First-principles data

According to HSE06, Cs2PdSe8 [I41/acd, no. 142] (lattice parameters and atomic positions from r2SCAN+rVV10) has a calculated band gap of 2.03 eV.
At the r2SCAN level, double perovskite strontium aluminum niobate (lattice parameters and atomic positions from r2SCAN+rVV10) shows an optical permittivity ε_opt of 4.24.
At the PBEsol level, Cd4P2I3 [Pbca, no. 61] shows a lattice parameter a of 12.485 Å, a b-axis lattice constant of 12.946 Å and a unit-cell parameter c of 12.599 Å. Measurements on Cd4P2I3 (Pbca) find a = 12.654, b = 12.89, c = 12.725 Å (diffraction, on the paper's own axes).
At the HSEsol level, nitrate of potash phase II shows a ΔE_f of -1.06 eV atom⁻¹. Measurements on it find a formation enthalpy of -494.63 kJ/mol (α, orthorhombic, G0_2, 298 K).
At the LAK level, Sr-åkermanite (distrontium magnesium disilicate) shows a calculated band gap of 5.18 eV. When it is measured, the optical gap is 7.29 eV (powder, 10 K, host exciton peak in synchrotron VUV excitation spectrum).
At the BLYP level, Zr2SnC MAX phase [P63/mmc] shows a lattice parameter a of 3.435 Å and a unit-cell parameter c of 14.825 Å. In the lab, it shows a = 3.358 Å (powder).
According to r2SCAN, HgSb4S8 [C2/c] has a cohesive energy (E_c) of 2.91 eV atom⁻¹.
According to PBEsol, orthorhombic palladium disulfide has a lattice parameter a of 5.449 Å, a b-axis lattice constant of 5.529 Å and a unit-cell parameter c of 7.513 Å. As measured, it has a = 5.46, b = 5.541, c = 7.531 Å (powder, on the paper's own axes).
At the PBE0 level, CaTe2O5 [P21/c, no. 14] shows a calculated direct band gap of 5.70 eV.
According to PBEsol, Nb2AlC MAX phase [P63/mmc, no. 194] (remark: the same as without the splitting, since it is a metal in PBEsol) has a highest zone-center phonon frequency with LO-TO splitting of 656 cm⁻¹.
According to vdW-DF-cx, post-perovskite calcium iridate has a shear modulus of a randomly oriented polycrystal of 76.6 GPa, an isotropic Young's modulus of 200 GPa, an aggregate Poisson's ratio of 0.308, an elastic stiffness coefficient c11 of 387 GPa, an elastic stiffness coefficient c12 of 106 GPa and an elastic stiffness coefficient c13 of 81.7 GPa.
According to PBE, alunite (KAl3(SO4)2(OH)6) has a calculated band gap of 5.45 eV.
At the CAM-B3LYP level, Na3WO4Cl [P4/nmm, no. 129] (at the r2SCAN geometry) shows a calculated band gap of 9.32 eV.
According to PBE, A15 Cr3Ga has a mean atomic volume of 12.1 Å3/atom. Experiment gives it a volume of 12.58 Å³/atom (diffraction).
At the vdW-DF-cx level, natrotantite (Na2Ta4O11) shows a lattice parameter a of 6.209 Å and a unit-cell parameter c of 36.784 Å. Experimentally, it has a = 6.198 Å (natrotantite).
According to revPBE+D3, Cu3Au-type PtCu3 has a mean atomic volume of 12.1 Å3/atom.
According to optB86b-vdW, RbSc(SeO3)2 [P63mc, no. 186] has a ΔE_f of -1.86 eV atom⁻¹.
According to r²SCAN+rVV10, rock-salt vanadium(III) nitride has a cohesive energy (E_c) of 6.16 eV atom⁻¹. As measured, it has a cohesive energy of 6.395 eV per atom (NaCl type).
According to r²SCAN+D4, scheelite-type barium tungsten oxide [I41/a, no. 88] has a highest zone-center phonon frequency with LO-TO splitting of 940 cm⁻¹.
At the LDA level, HfPtSn [F-43m] shows a mean atomic volume of 20.5 Å3/atom. Experiment gives HfPtSn (F-43m) a volume of 20.94 Å³/atom (diffraction).
At the HSE06+D3 level, alpha-tungsten(VI) chloride shows a calculated direct band gap of 2.68 eV.
According to revTPSS, CaC2-type lanthanum carbide has a lattice parameter a of 3.924 Å and a unit-cell parameter c of 6.591 Å. Experiment gives it a = 3.94, c = 6.572 Å (body-centred tetragonal).
According to B3LYP, InSb2Se4Br [C2/m, no. 12] (remark: it relaxed far from the starting structure) has a calculated band gap of 2.11 eV. In the lab, it shows a band gap of 1.35 eV (UV-vis diffuse reflectance).
At the r²SCAN-L level, hcp zinc metal [P63/mmc, no. 194] shows a mean atomic volume of 15.2 Å3/atom. In experiments on it, the volume is 15.21 Å³/atom (diffraction).
At the vdW-DF-cx level, hcp yttrium [P63/mmc, no. 194] shows a lattice parameter a of 3.610 Å and a unit-cell parameter c of 5.585 Å. Experimentally, it has a = 3.636, c = 5.761 Å (hcp).
According to r²SCAN0, Na2SiO3 [Cmc21] has a mean atomic volume of 12.5 Å3/atom. In experiments on it, the volume is 12.58 Å³/atom (diffraction).
At the G₀W₀@r²SCAN level, ZnAl2O4 spinel [Fd-3m] (on the r2SCAN structure) shows a calculated band gap of 7.21 eV.
According to r²SCAN0, calcite-type GaBO3 [R-3c] has a lattice parameter a of 4.540 Å and a unit-cell parameter c of 14.105 Å. When it is measured, a = 4.566, c = 14.176 Å (100 K, diffraction).
At the vdW-DF2 level, TbVO4 [I41/amd] shows a ΔE_f of -3.39 eV atom⁻¹.
At the BLYP level, perovskite samarium scandium oxide shows a mean atomic volume of 13.3 Å3/atom. Measurements on it find a volume of 12.70 Å³/atom (diffraction).
At the LDA level, tetragonal BiOI [P4/nmm] shows a lattice parameter a of 3.945 Å and a unit-cell parameter c of 9.001 Å. Measurements on it find a = 3.996 Å (powder).
According to optB86b-vdW, alpha-elemental tin has a shear modulus of a randomly oriented polycrystal of 20.6 GPa, an isotropic Young's modulus of 52.4 GPa, an aggregate Poisson's ratio of 0.275, an elastic stiffness coefficient c11 of 57.9 GPa, an elastic stiffness coefficient c12 of 29.3 GPa and an elastic stiffness coefficient c13 of 29.3 GPa. In the lab, it shows a C11 of 69 GPa (gray tin, 300 K) and a C12 of 29.3 GPa (semiconducting form). In the lab, Sn (I41/amd) shows a Young's modulus of 50 GPa and a Poisson's ratio of 0.36. In the lab, Sn (tetragonal, I41/amd) shows a shear modulus of 18.4 GPa.